First-principles data

At the DFT-r2SCAN level, Mg3ZnO4 (Pm-3m) (remark: doubtful: it includes the strain energy of another functional's geometry) shows a relative energy vs. the R-3m polymorph of -2.48 meV per atom.
At the DFT-r2SCAN level, BaCaPd4P4 (I4/mmm) shows a formation energy from the elements of -0.83 eV/atom.
At the DFT-PBEsol level, MgZn4O5 (C2/m) (-1% biaxial strain in the (001) plane) (remark: doubtful) shows a hole effective mass m_h* harmonically averaged over directions of 0.865 m₀.
According to DFT-PBE, GdAgS2 (R3m) ((0001) biaxial strain, ε = -2.4%) has a maximum site-projected spin moment of 6.777 μB, a ΔE vs. the undeformed cell of 7.857 meV per atom and a ⟨σ_∥⟩ (tension positive) of -1.997 GPa.
At the PBE+D3(BJ) level, H2Sb2HfO6 (P-3m1) shows a hole effective mass m_h* harmonically averaged over directions of 2.474 m₀.
At the DFT (LDA) level, NbTa3Si4 (Pmm2) shows a mass per unit volume of 10.07 g/cm3, an average nearest-neighbour interatomic distance of 2.638 Å, a length of lattice vector a of 3.198 Å, a cell parameter along the b axis of 7.963 Å, a unit cell dimension c of 4.842 Å and an average Nb-site bond length (10 nearest neighbors) of 2.746 Å.
According to SevenNet-l3i5 (machine-learned potential), Sc2GaAlO6 (P-6m2) (-1.5% uniaxial strain along [1-100]) has a volume of 10.9 A^3/atom.
As measured, TiO2 (I41/amd) has a volume of 11.36 Å³/atom (diffraction). According to DFT-PBEsol, anatase TiO2 (I41/amd) has a volume of 11.3 A^3/atom.
According to HSEsol, Pb2TiSnO6 (Pmm2) (P = 2 GPa) has a theoretical smallest direct gap of 3.459 eV.
In experiments on unstrained InP (zincblende, F-43m), the highest zone-centre phonon is 308.2 cm⁻¹ (4.2 K, quoted from earlier work). At the DFT-PBEsol level, wurtzite InP (P63mc) (uniaxial strain ε = +0.8% along [1-100]) (remark: without LO-TO splitting) shows a highest Γ-point phonon frequency of 325 cm⁻¹.
According to Stillinger-Weber (force field), Hg2STe (P3m1) (using the Cd2STe cell parameters) has a lowest q = 0 optical phonon frequency ν_opt (minus sign if imaginary) of 45.12 cm⁻¹.
At the PET-OMat-S (machine-learned potential) level, a sheet of CdTeMoO6 (+1.5% uniaxial strain in its plane, at right angles to a shortest lattice vector) shows a ΔE vs. the undeformed cell of -0.476 meV per atom and a uniaxial membrane stress (negative in compression) of 0.087 N/m.
At the DFT (LDA) level, In2PSb (P3m1) ((0001) biaxial strain, ε = -0.5%) shows a volume of 28.9 A^3/atom.
According to DFT-PBE, Ge3Sb4 (P63/m) has a formation energy from the elements of 0.24 eV/atom.
At the DFT-PBEsol level, GaAlN2 (P3m1) (P3m1-ordered, unlike-pair fraction 17%) shows a volume of 10.9 A^3/atom.
According to DFT-PBEsol, TiPtSi2 (Pmn21) has a density of electronic states g(E) within roughly 0.2 eV on either side of the Fermi level of 0.434 states/eV per atom.
As measured, TiSe2 (P-3m1) has a volume of 21.60 Å³/atom (diffraction). At the DFT (LDA) level, 1T-TiSe2 shows a volume of 19.7 A^3/atom.
At the MACE-MPA-0 (machine-learned potential) level, GaNbO4 (P21/c) shows an arithmetic mean of the Voigt and Reuss shear moduli of 83.61 GPa, a Young's modulus (Voigt–Reuss–Hill average) of 221.8 GPa, an isotropic Poisson ratio (VRH) of 0.327, a polycrystalline longitudinal sound velocity of 7.311 km/s, a shear sound speed (polycrystalline) of 3.709 km/s and a Debye temperature from elastic constants of 568.5 K.
At the DFT-PBE level, BiPb2TaO6 (Fm-3m) (remark: doubtful; without LO-TO splitting) shows a highest Γ-point phonon frequency of 802 cm⁻¹.
According to DFT-PBEsol, SrCaTi2O6 (I-42m) (P = 12 GPa) has a length of lattice vector a of 5.295 Å, a mass per unit volume of 4.903 g/cm3, an average nearest-neighbour interatomic distance of 2.021 Å and an average Ti-site bond length (6 nearest neighbors) of 1.921 Å.
According to rigid-ion Morse (force field), SrTiGeO5 (P21/c) ((001) biaxial strain, ε = +1.2%) (remark: doubtful) has a ΔE vs. the undeformed cell of 2.363 meV per atom and a ⟨σ_∥⟩ (tension positive) of 2.395 GPa.
At the SevenNet-l3i5 (machine-learned potential) level, AuCu2Pt (F-43m) shows a lowest q = 0 optical phonon frequency ν_opt (minus sign if imaginary) of 109.0 cm⁻¹.
At the DFT-r2SCAN level, CSi7 (Amm2) shows a volume of 17.4 A^3/atom.
According to PET-OMat-S (machine-learned potential), TaNbV2N4 (Pmm2) (+1% biaxial strain in the (001) plane) has a ΔE vs. the undeformed cell of 4.604 meV per atom and a ⟨σ_∥⟩ (tension positive) of 7.337 GPa.